Calculations on Cu3Na3P2 [Pmmm] with MACE-MPA-0 (machine-learned potential) yield an atomic volume of 23.0 Å3/atom.
Calculations on cubic ZrBaO3 [Pm-3m] with AM05 yield an atomic volume of 14.8 Å3/atom. In experiments on it, the volume is 14.73 Å³/atom (diffraction).
Calculations on In4SbAs3 [P3m1] (+1.6% biaxial strain in the (0001) plane) with TPSS yield an atomic volume of 31.6 Å3/atom.
Calculations on InB3As4 [P-43m] with PET-MAD-S 1.6 (machine-learned potential) yield an atomic volume of 17.1 Å3/atom.
Calculations on Cr2SbTe [P-6m2] (biaxial ε∥ = +2.4%, (0001) plane) with SevenNet-0 (machine-learned potential) yield an atomic volume of 22.1 Å3/atom.
With GFN1-xTB (tight binding), we obtain for omega-phase Ti (at a pressure of 2 GPa) an atomic volume of 18.0 Å3/atom. When Ti (P63/mmc) at ambient pressure is measured, the volume is 17.66 Å³/atom (diffraction).
Calculations on InAg3 [P-6m2] with PET-OMAD-S (machine-learned potential) yield an atomic volume of 18.2 Å3/atom. Experimentally, InAg3 (Pm-3m) has a volume of 17.79 Å³/atom (diffraction).
With PBEsol, we obtain for Zn2CdO3 [P6_3mc] (+0.8% strain applied along the [0001] axis) an atomic volume of 13.1 Å3/atom.
Calculations on ZnB2CSi [Pmn2_1] (at a pressure of 6 GPa) with PET-OMat-S (machine-learned potential) (remark: doubtful: it relaxed to a cell whose proportions differ from the given one's by over 8%) yield an atomic volume of 11.7 Å3/atom.
With CHGNet 0.3.0 (machine-learned potential), we obtain for AlBAs2 [P3m1] an atomic volume of 18.1 Å3/atom.
Calculations on Ni2CoPd [F-43m] with SevenNet-l3i5 (machine-learned potential) yield an atomic volume of 12.1 Å3/atom.
With r2SCAN+rVV10, we obtain for ordered Sn0.5Ge0.5O [P4/nmm] an atomic volume of 15.4 Å3/atom.
With PBEsol, we obtain for Ca2MgZnN2I2 [Cmm2] an atomic volume of 24.2 Å3/atom.
Calculations on Cd4S2TeSe [Amm2] with PBEsol yield an atomic volume of 27.8 Å3/atom.
Calculations on AlH3 [R-3c] (-1% strain applied along the [0001] axis) with LDA yield an atomic volume of 7.7 Å3/atom. In experiments on unstrained AlH3 (Pnnm), the volume is 9.52 Å³/atom (293 K, diffraction).
Calculations on RuB2 [Pmmn] (-1.6% strain applied along the [100] axis) with PBEsol yield an atomic volume of 8.8 Å3/atom. In the lab, unstrained RuB2 (Pmmn) shows a volume of 8.97 Å³/atom (diffraction).
With MACE-MPA-0 (machine-learned potential), we obtain for orthorhombic tridymite (SiO2) [C2221] (+0.75% biaxial strain in the (001) plane) an atomic volume of 16.0 Å3/atom. As measured, unstrained SiO2 (C2221) has a volume of 15.08 Å³/atom (diffraction).
With PBEsol, we obtain for ScBi2AlO6 [R3] an atomic volume of 12.2 Å3/atom.
With PBEsol, we obtain for ordered Ge0.25Si0.75O2 [C2] (+1.6% strain applied along the [010] axis) an atomic volume of 14.8 Å3/atom.
Calculations on Bi2Ga6FeTm2 [P4/mmm] with PBE yield an atomic volume of 21.0 Å3/atom.
With PBE, we obtain for CsSe2O6 [Fd-3m] an atomic volume of 13.7 Å3/atom.
Calculations on NiAgO2 [Cmcm] with PBE yield an atomic volume of 11.7 Å3/atom. As measured, NiAgO2 (R-3m) has a volume of 11.45 Å³/atom (diffraction).
Calculations on SnIn2ZnO6 [P-6m2] with PET-OMAD-S (machine-learned potential) yield an atomic volume of 12.7 Å3/atom.
With SevenNet-l3i5+D3(BJ) (machine-learned potential), we obtain for Ti3SrBa2O9 [P4mm] an atomic volume of 12.7 Å3/atom.
With MACE-MPA-0+D3(BJ) (machine-learned potential), we obtain for NbCu3O4 [P-43m] an atomic volume of 17.2 Å3/atom.
Calculations on NiAu2Fe [P4/mmm] with PBE yield an atomic volume of 14.7 Å3/atom.
Calculations on Al4Fe2Be5 [C2/m] with SevenNet-l3i5 (machine-learned potential) yield an atomic volume of 11.3 Å3/atom.
With vdW-DF-cx, we obtain for w-BN [P63mc] (+1% uniaxial strain along [0001]) an atomic volume of 6.0 Å3/atom. As measured, unstrained BN (F-43m) has a volume of 5.91 Å³/atom (diffraction).
Calculations on HfSiC2 [R3m] (at 6 GPa) with PBE yield an atomic volume of 12.9 Å3/atom.
Calculations on MnAs [Pnma] (biaxial ε∥ = -0.5%, (001) plane) with PBEsol yield an atomic volume of 13.6 Å3/atom.
With PET-OMat-S (machine-learned potential), we obtain for rock-salt SnTe [Fm-3m] (-1% biaxial strain in the (001) plane) an atomic volume of 32.2 Å3/atom. In the lab, unstrained SnTe (Fm-3m) shows a volume of 31.55 Å³/atom (diffraction).
With SevenNet-0 (machine-learned potential), we obtain for Nb2MgSe6 [P4_2/mnm] an atomic volume of 25.0 Å3/atom.